## niobium gallium carbide MAX phase, uniaxial strain ∥ [0001]: +1%, transverse dimensions constant
BEEF-vdW results
mean density of states in a window of roughly ±0.2 eV centred on E<sub>F</sub>: 0.450 states/eV per atom
E(ε) − E(0): 1.191 meV/atom
uniaxial stress (+ tensile, − compressive): 2.660 GPa

## ScCo<sub>2</sub>Sn in P4/mmm, P4/mmm site ordering, fraction of unlike pairs = 33%
DFT (LDA) results
calculated E<sub>gap</sub>: 0.00 eV

## Hf<sub>4</sub>ZrS<sub>6</sub>Se<sub>4</sub> in P3m1, under 0.5 GPa
HSE06+D3 results
calculated E<sub>gap</sub>: 1.23 eV

## Na<sub>2</sub>AlH<sub>5</sub> in P4/mmm, (110) plane strained biaxially by +2.4%
AM05 results
harmonic average of the effective mass of holes over crystal directions: 0.939 m0
E(ε) − E(0): 2.176 meV/atom
average in-plane stress (tensile positive): 1.136 GPa

## C<sub>4</sub>H<sub>7</sub>BrINS<sub>2</sub> in Cc, -4.5% strain applied along the [100] axis
r2SCAN+D3(BJ) results
V/N: 13.8 Å^3/atom
measured: unstrained C4H7BrINS2 (Cc): volume 14.56 Å³/atom (293 K, diffraction)

## Pb<sub>2</sub>CdSnTe<sub>4</sub> in R3m, uniaxial strain ∥ [0001]: -1.5%, transverse dimensions constant
DFT (LDA) results
calculated minimum direct band gap: 0.545 eV

## Co2PtCu4 in Imm2
SevenNet-l3i5 (machine-learned potential) results
remark: without LO-TO splitting
highest phonon wavenumber at q = 0 (without LO–TO splitting): 277 cm⁻¹

## Pb<sub>2</sub>SnS<sub>3</sub> in Pmmn, (001) plane strained biaxially by +1%
DFT (LDA) results
V/N: 25.2 Å^3/atom

## AuS<sub>2</sub>Cl in C222<sub>1</sub>, -1% strain applied along the [100] axis
HSE06+D3 results
remark: doubtful: the k-points may have missed a band edge, or a crossing of bands
calculated E<sub>gap</sub>: 1.77 eV

## Ti<sub>2</sub>TaNbCo<sub>4</sub>Al<sub>4</sub> in Cm, (001) plane strained biaxially by +1.5%
DFT-PBEsol results
mean density of states in a window of roughly ±0.4 eV centred on E<sub>F</sub>: 0.757 states/eV per atom
E(ε) − E(0): 4.919 meV/atom
average in-plane stress (tensile positive): 3.810 GPa

## TiMo<sub>3</sub>N<sub>4</sub> in P2/m
PET-MAD-S 1.6 (machine-learned potential) results
VRH shear modulus G: 167.0 GPa
Young's modulus (Voigt–Reuss–Hill average): 414.4 GPa
Hill-averaged Poisson ratio: 0.241
longitudinal acoustic velocity (polycrystalline average): 7.739 km s⁻¹
shear sound speed (polycrystalline): 4.522 km s⁻¹
θ<sub>D</sub> from elastic constants: 694.0 K

## shandite Co<sub>3</sub>Sn<sub>2</sub>S<sub>2</sub>
DFT-PBEsol results
remark: doubtful: the smearing may have much effect on the result
magnetic moment: 0.13 Bohr magnetons per atom
measured: net moment 0.129 μB/atom (roughly, at 2 K, by SQUID magnetometry, on a single crystal)